Simulation summary

Ag₂SiS₃ (P2₁/c), hole transport; r2SCAN with spin–orbit coupling; Seebeck coefficient at 300 K (doping 1e+18 per cm³) 626 μV/K; Seebeck coefficient at 300 K (doping 1e+19 per cm³) 428 μV/K; Seebeck coefficient at 300 K (doping 1e+20 per cm³) 236 μV/K; Seebeck coefficient at 300 K (doping 1e+21 per cm³) 81 μV/K
V₃S₄ (C2/m); r2SCAN meta-GGA; vibrational free energy (50 K) 47 meV/atom; vibrational free energy (100 K) 46 meV/atom; vibrational free energy (200 K) 35 meV/atom; vibrational free energy (298 K) 15 meV/atom; vibrational free energy (600 K) -85 meV/atom; vibrational free energy (1000 K) -277 meV/atom
zinc blende MnS; r2SCAN and HSE06 (remark: signs depend on the cell's orientation); piezoelectric stress coefficient (e14) 0.14 C/m²
Sr₃Mn₂RhO₉ (P3̄m1); r2SCAN+U (remark: has imaginary modes); most imaginary phonon frequency -114 cm-1
stannite Cu₂CdSnSe₄, 300 K; r2SCAN meta-GGA; lattice thermal conductivity 5.5 W/(m K); isotopically pure lattice thermal conductivity 5.5 W/(m K); lattice thermal conductivity in 100 nm grains 2.2 W/(m K); lattice thermal diffusivity 3.4 mm²/s; isochoric heat capacity 1.62 MJ/(m³ K); heat capacity weighted anharmonic linewidth percent of frequency 4.4; vs lab value: thermal conductivity 2.9 W/(m K) (polycrystal, 295 K, laser flash)
Ta₂NiSe₇ (C2/m); r2SCAN with spin–orbit coupling (remark: The undoped crystal's own electrons and holes change the coefficient by 10 μV/K or more up to 10²⁰ per cm³ at 300 K, up to 10²¹ at 600 K and up to 10²¹ at 900 K, and the second set's often at heavier doping and lower temperature too. Those values, of which some even have their sign reversed, hang on the overlap, and on giving electrons and holes the same relaxation time. r2SCAN can close a real gap. HSE06 gives these bands no gap); undoped conductivity over relaxation time (best conducting, 300 K) 38 ×10¹⁸ per Ω m s; undoped conductivity over relaxation time (best conducting, 600 K) 42 ×10¹⁸ per Ω m s; undoped conductivity over relaxation time (best conducting, 900 K) 48 ×10¹⁸ per Ω m s; undoped conductivity over relaxation time (second, 300 K) 12 ×10¹⁸ per Ω m s; undoped conductivity over relaxation time (second, 600 K) 11 ×10¹⁸ per Ω m s; undoped conductivity over relaxation time (second, 900 K) 11 ×10¹⁸ per Ω m s
CaIn₂ (P6₃/mmc); HSE06 with spin–orbit coupling; undoped conductivity over relaxation time (a, 300 K) 110 ×10¹⁸ per Ω m s; undoped conductivity over relaxation time (a, 600 K) 120 ×10¹⁸ per Ω m s; undoped conductivity over relaxation time (a, 900 K) 120 ×10¹⁸ per Ω m s; undoped conductivity over relaxation time (c, 300 K) 53 ×10¹⁸ per Ω m s; undoped conductivity over relaxation time (c, 600 K) 55 ×10¹⁸ per Ω m s; undoped conductivity over relaxation time (c, 900 K) 58 ×10¹⁸ per Ω m s
arsenopyrite-type RuSbTe; r2SCAN meta-GGA; mean phonon frequency (Ru) 198 cm-1; mean phonon frequency (Sb) 144 cm-1; mean phonon frequency (Te) 155 cm-1